Calculations on the neutral Zr vacancy (VZr) (site 1 of 2) in ordered Hf₀.₂₅Zr₀.₇₅O₂ in I4̄2m (simulation box of 24 atoms) with PBEsol yield a net spin moment of the cell of 0.020 μB and a largest spin moment on one atom of 0.043 μB. Calculations on zinc(II) sulfide in Cm with PBEsol yield a lattice constant a of 6.562 Å, a lattice constant b of 3.789 Å and a lattice constant c of 15.64 Å. With AM05+U, we obtain for a substitutional Cl impurity at the O site (ClO) (4-fold site) in SrPbTi₂O₆ in P4mm (dopant: Cl, 8.33%) a net spin moment of the cell of 1 μB and a largest spin moment on one atom of 0.844 μB. Calculations on Ti2TaVGe2Si6 in C2 with PET-OMat-S (machine-learned potential) yield a volume of 14.4 Å³/atom. With PBEsol, we obtain for a substitutional P impurity at the C site (PC) (next to 3 Si and 1 W) in WSiC₂ in P3m1 (dopant: P, 25%) a lattice constant a of 3.164 Å, a lattice constant c of 11.85 Å, a mean distance from the doped site to its 4 nearest neighbours of 2.238 Å and a change in volume per atom of 11.90 %. Calculations on a neutral C-on-P antisite defect (CP) in Nb₃CP₂ in R32 (simulation box of 24 atoms) with PBE yield a density of states within about 0.4 eV of the Fermi level of 0.633 states/eV per atom. With RPBE, we obtain for a (111) slab of iridium (~11 Å thick, outermost Ir replaced by Pd) a work function of 4.87 eV. Calculations on a substitutional O impurity at the N site (ON) (next to 3 Ge) in ordered Ge₁.₅Si₁.₅N₄ in P6̄ (dopant: O, 12.5%) with MS2 yield a calculated widest gap near the Fermi level of 2.299 eV and a calculated gap between filled and empty levels of 0.000 eV. With PBE, we obtain for a substitutional S impurity at the P site (SP) (next to 6 Nb) in TaNb₅As₃P₃ in C2 (1 in every 9 substituted) (remark: doubtful: it includes the strain energy of another functional's geometry) a substitution energy of -0.14 eV. With PBEsol, we obtain for the TiNbGe₂(010) surface in Cmmm (4.7 Å thick) a mean distance to the nearest neighbour of 2.604 Å, a distance between the film's outermost nuclei of 2.323 Å and a shortest distance between two atoms of 2.588 Å. Calculations on the Au₃Cu(110) surface in P4/mmm (4.1 Å thick) with PBEsol yield a density of states within about 0.2 eV of the Fermi level of 0.364 states/eV per atom. With LDA, we obtain for Ge substituting for P in Al2PAs in P-4m2 (12.5% Ge) (remark: doubtful) a net spin moment of the cell of 0.174 μB and a largest spin moment on one atom of 0.076 μB. With r2SCAN, we obtain for NbRuB in P-62m a density of states within about 0.4 eV of the Fermi level of 0.547 states/eV per atom. With HSE06@PBE, we obtain for a substitutional Pb impurity at the In site (PbIn) in indium trifluoride in R3̄c (1 in every 8 substituted) a calculated widest gap near the Fermi level of 3.133 eV, a calculated gap between filled and empty levels of 1.112 eV, a net spin moment of the cell of 0.990 μB and a largest spin moment on one atom of 0.290 μB. Experimentally, undoped InF3 (R-3c) has a band gap of 8.2 eV. Calculations on the (10-10) surface of wurtzite GaP in P63mc (13.5 Å film) with GLLB-SC yield a calculated band gap of 2.36 eV. As measured, GaP (P63mc) has a band gap of 2.19 eV (nanostructure, film, 10 K, photoluminescence excitation). Calculations on TaWSi₄ in C2/m with PW91 yield a density of states within about 0.2 eV of the Fermi level of 0.240 states/eV per atom.